Computed values

Hg2Be4Se3Te3 [P3m1] / r²SCAN / mean atomic volume: 23.8 Å³ per atom
Mo8Nb [I4/mmm], (001) in-plane biaxial strain of -0.5% / r²SCAN / mean atomic volume: 15.8 Å³ per atom
Bi4CuAu4 [I-42m], at 2 GPa / PET-OMat-S (machine-learned potential) / mean atomic volume: 24.1 Å³ per atom
molybdenum diselenide [P-6m2] / r2SCAN+D3(BJ) / mean atomic volume: 22.3 Å³ per atom
K2NaUI6 [Fm-3m] / PBEsol / mean atomic volume: 45.3 Å³ per atom
GeV2C2Sn [I-4m2] / PBEsol / mean atomic volume: 15.9 Å³ per atom
Zr8V3CrIr4 [Pm-3m] / PET-OMat-S (machine-learned potential) / mean atomic volume: 17.7 Å³ per atom
NiCo2Ge3 [P4/mmm] / PET-OMat-S (machine-learned potential) / mean atomic volume: 12.7 Å³ per atom
GaAl4As5 [I-4m2] / r²SCAN / mean atomic volume: 22.8 Å³ per atom
carbon dioxide-III / LDA / mean atomic volume: 12.2 Å³ per atom [expt.: CO2 (Pa-3): volume 14.82 Å³/atom (150 K, diffraction)]
Na2BiSbO4 [C2] / PBEsol / mean atomic volume: 15.2 Å³ per atom
Al4CoGd2Si2 [I4/mmm] / PBEsol / mean atomic volume: 17.8 Å³ per atom
Sn4Rh5CoZr4 [Pm] / PET-OMat-S (machine-learned potential) / mean atomic volume: 18.6 Å³ per atom
U2O2Cl5 [Cmmm] / MACE-MPA-0 (machine-learned potential) / mean atomic volume: 27.4 Å³ per atom
MnFe5GeGa [Amm2], uniaxial strain ∥ [010]: +0.5% / MACE-MPA-0 (machine-learned potential) / mean atomic volume: 12.1 Å³ per atom
MoSiGe [P3212], (11-20) in-plane biaxial strain of -0.75% / r²SCAN / mean atomic volume: 14.0 Å³ per atom